- Sc<sub>5</sub>As<sub>4</sub>S (Immm, orthorhombic): r²SCAN formation energy per atom -1.72 eV per atom
- radium indium oxide (Ra<sub>4</sub>In<sub>6</sub>O<sub>13</sub>) (Iba2, orthorhombic): HSE06 calculated direct gap E<sub>g</sub>^dir 1.71 eV, ρ 7.96 g/cm3, energy relative to competing phases 34 meV atom⁻¹
- CdZn<sub>3</sub>Ge<sub>4</sub>N<sub>8</sub>(1-10) (P1, triclinic): r²SCAN+rVV10 (remark: may be polar) surface energy γ 1.90 J/m²
- lanthanum yttrium molybdenum oxide (LaY<sub>15</sub>Mo<sub>16</sub>O<sub>48</sub>) (Cm, monoclinic), (010) slab: r²SCAN+U (remark: may be polar) surface energy γ 1.85 J/m²
- Th-Pd-Ag compound Th<sub>4</sub>PdAg (I422, tetragonal): r²SCAN volume per atom 27.3 Å³ per atom
- Aurivillius-phase SrBi2Ta2O9 (Cmc21): HSE06 calculated energy band gap 3.74 eV [observed: band gap = 3.94 eV (photoconductivity)]
- Co-Pt compound Co<sub>4</sub>Pt (I4/m, tetragonal): r²SCAN ρ 12.06 g/cm3, energy relative to competing phases 57 meV atom⁻¹, E<sub>coh</sub> 4.92 eV per atom, total DOS at the Fermi energy 0.89 per eV per atom
- strontium orthotitanate (Sr<sub>2</sub>TiO<sub>4</sub>) (Pbam, orthorhombic), (111) slab, atoms: as cut: r²SCAN depth of the valence band maximum below the vacuum level in semilocal DFT 5.49 eV, CBM depth below vacuum (semi-local functional) 2.42 eV
- MgRhIn4 (I4/mcm): r²SCAN+rVV10 magnetization M 0.00 μ_B/atom
- Cu<sub>2</sub>HgSiTeS<sub>3</sub> (Cm, monoclinic): HSE06 volume per atom 21.6 Å³ per atom
- Tl2Cu2SnTe4 (Fmm2): r²SCAN ρ 7.36 g/cm3, energy relative to competing phases 24 meV atom⁻¹, E<sub>coh</sub> 2.93 eV per atom
- manganese iron phosphide (MnFe<sub>3</sub>P<sub>2</sub>) (Pm, monoclinic): r²SCAN K<sub>0</sub> 153 GPa
- magnesium nickel boride (MgNi<sub>3</sub>B<sub>2</sub>) (P6<sub>4</sub>22, hexagonal), (10-10) slab: the study of a molecule's splitting in DFT (r²SCAN, on a path from the gas that only a learned potential relaxed) (remark: on the MgNi side of (10−10)) r2SCAN E<sub>act</sub> for surface dissociation of H<sub>2</sub>S (gas-phase initial state) 0.00 eV
- ScSbS<sub>3</sub> (Pnma, orthorhombic): G0W0@r²SCAN (with r²SCAN's spin-orbit coupling added) calculated lowest direct G₀W₀ quasiparticle gap including SOC 2.38 eV, smallest vertical gap minus band gap by single-shot GW including spin-orbit effects 0.10 eV
- ScRuB2 (Pnma), (210) surface: r²SCAN work function φ 4.46 eV
- Ga<sub>2</sub>SiSe(110) (I-42d, tetragonal): the study of adsorption in HSE06+D4 (starting from r²SCAN's structures) ΔE<sub>ads</sub>(CO) at the HSE06-D4 level -0.42 eV
- lead niobium telluride (PbNb<sub>6</sub>Te<sub>8</sub>) (P-3, trigonal): r²SCAN+rVV10 ρ 8.15 g/cm3, energy relative to competing phases 23 meV atom⁻¹, E<sub>coh</sub> 4.76 eV per atom, total DOS at the Fermi energy 0.24 per eV per atom
- defect chalcopyrite zinc gallium telluride (I-4, tetragonal): HSE06 with spin-orbit coupling where it matters, averaged at 300 K, over all directions HSE06 mean hole effective mass m<sub>h</sub>* 0.53 m_0
- Pr4Te3I (I4/mmm): r²SCAN (remark: 4f moments left out) magnetization M 0.00 μ_B/atom
- CuHg2AlSe4 (I-4): r²SCAN+rVV10 formation energy per atom -0.49 eV per atom
- Ta-Be-Al compound Ta<sub>4</sub>BeAl (I422, tetragonal): r²SCAN+rVV10 formation energy per atom -0.18 eV per atom
- Mn<sub>2</sub>Ni<sub>2</sub>GeSi (Pmc2<sub>1</sub>, orthorhombic): r²SCAN magnetization M 1.05 μ_B/atom
- Ba<sub>2</sub>BiSbO<sub>6</sub> (R-3, rhombohedral), start: r²SCAN: G0W0@r²SCAN smallest direct energy gap from single-shot GW with r²SCAN orbitals and eigenvalues 4.42 eV, G₀W₀/r²SCAN gap difference E<sub>g</sub>(direct) − E<sub>g</sub>(fundamental) 1.13 eV
- ilmenite-type magnesium metastannate: HSE06 calculated energy band gap 4.51 eV [observed: MgSnO3 (phase not stated): optical gap = 3.38 eV (film, direct allowed, spray-deposited from 1:1 Mg:Sn solution, annealed at 500 C, Tauc plot)]
- sodium lead sulfide (Na<sub>2</sub>Pb<sub>3</sub>S<sub>4</sub>) (R-3m, rhombohedral), (10-110) slab: r²SCAN+rVV10 depth of the valence band maximum below the vacuum level in semilocal DFT 4.38 eV, CBM depth below vacuum (semi-local functional) 3.16 eV
- CuBSeS (Cc): r²SCAN K<sub>0</sub> 109 GPa
- MgSb<sub>2</sub>Se<sub>4</sub> (C2/m, monoclinic): a fit to the RPA's screening (on r²SCAN's bands) inverse screening length μ 1.18 Å⁻¹
- MnRh4Ge2 (R-3m): r²SCAN ρ 10.00 g/cm3, energy relative to competing phases 6 meV atom⁻¹, E<sub>coh</sub> 5.21 eV per atom, total DOS at the Fermi energy 0.32 per eV per atom
- tantalum monosulfide (TaS) (P6<sub>3</sub>/mmc, hexagonal): r²SCAN+rVV10 volume per atom 15.2 Å³ per atom
- O3-sodium chromite (R-3m, rhombohedral): r²SCAN+rVV10 G 94 GPa, Young modulus 230 GPa
- barium stannate (BaSnO<sub>3</sub>) (R-3, rhombohedral): HSE06 volume per atom 16.1 Å³ per atom [observed: BaSnO3 (Pm-3m): volume = 13.87 Å³/atom (diffraction)]
- Sr-Ga-Al compound SrGa<sub>2</sub>Al<sub>2</sub> (I4/mmm, tetragonal): r²SCAN ρ 4.46 g/cm3, energy relative to competing phases -33 meV atom⁻¹, E<sub>coh</sub> 3.37 eV per atom, total DOS at the Fermi energy 0.27 per eV per atom